DFT results

Task: estimate the optB88-vdW result for a 2D form of W2TaS5Se.
Answer: calculated energy gap 0.0 eV

Task: estimate the GLLB-SC result for Al4Ga4P7As (space group P3m1) (-0.5% uniaxial strain along [0001]).
Answer: CBM effective mass 0.34 m₀

Task: estimate the GLLB-SC result for Li6TeO6 (space group R-3) (+3.6% biaxial strain in the (0001) plane, other dimensions held).
Answer: calculated lowest direct bandgap 5.674 eV

Q: What does DFT-PBE give for Cu4KAs2 (space group R-3m) (-1.5% biaxial strain in the (0001) plane)?
A: The DOS within ~0.2 eV of E_F is 0.266 states/eV per atom, the strain energy is 5.061 meV atom⁻¹ and the mean biaxial stress (tension positive) is -2.846 GPa.

Task: estimate the MACE-MPA-0 (machine-learned potential) result for RuIrNiAl3 (space group P4mm).
Answer: C44 110.4 GPa, ν_VRH 0.269, isotropic aggregate V_P 6.117 km/s, S-wave velocity of the polycrystalline material 3.437 km/s and θ_D from elastic constants 482.6 K

Task: estimate the DFT (r2SCAN) result for a 2D form of BiSbSe3 (-2% biaxial strain in its plane).
Answer: strain energy 7.336 meV atom⁻¹ and mean normal membrane stress (tension positive) -2.015 N/m

Q: What does HSE06@PBE give for InGaAlSb3 (space group Imm2)?
A: The calculated energy gap is 0.8 eV.

In the lab, TaLuO4 (P2/c) shows a volume of 11.92 Å³/atom (diffraction).
Q: What does SevenNet-l3i5 (machine-learned potential) give for TaLuO4 (space group Cmmm)?
A: The V/N is 13 Å³ per atom.

Task: estimate the DFT-PBEsol result for HfZrMo4 (space group F-43m) (at 15 GPa).
Answer: unit-cell parameter a 7.355 Å, density 10.91 g/cm^3, average nearest-neighbor distance 2.750 Å, shortest bond length from Zr to its first coordination sphere 3.049 Å, longest Zr bond length in the first coordination shell 3.185 Å and volumetric change -6.216 %

As measured, Pt4Cu3CaO12 (Im-3) has a volume of 10.50 Å³/atom (diffraction).
Q: What does MACE-MPA-0 (machine-learned potential) give for Pt4Cu3CaO12 (space group Im-3)?
A: The V/N is 11 Å³ per atom.

Task: estimate the HSE06@PBE result for AlLaBaO4 (space group I4mm).
Answer: calculated lowest direct bandgap 4.708 eV

Q: What does DFT (LDA) give for Sn2SeTe (space group Pmn2_1) (remark: doubtful)?
A: The CBM effective mass is 0.23 m₀.

As measured, unstrained ZnKF3 (Pm-3m) has an electronic permittivity of 2.17 (single crystal, infrared reflectivity at room temperature) and a refractive index of 1.53 (at 589 nm).
Q: What does AM05 give for cubic perovskite ZnKF3 (space group Pm-3m) (-2.4% uniaxial strain along [001])?
A: The average high-frequency dielectric constant is 2.365, the mean long-wavelength refractive index is 1.538 and the optical anisotropy Δn (n_e − n_o) is -0.002.

Q: What does RPBE give for Al2Ga (space group C2/c) (at 4 GPa)?
A: The DOS within ~0.2 eV of E_F is 0.371 states/eV per atom.

Task: estimate the revTPSS result for MnPd2Co2 (space group R3m).
Answer: total magnetic moment per atom 1.5 μB per atom

Q: What does GFN1-xTB (tight binding) give for Ga4NP3 (space group P-4m2) (+6.75% shear strain between [100] and [001])?
A: The strain energy is 13.55 meV atom⁻¹ and the shearing stress (τ) is 3.223 GPa.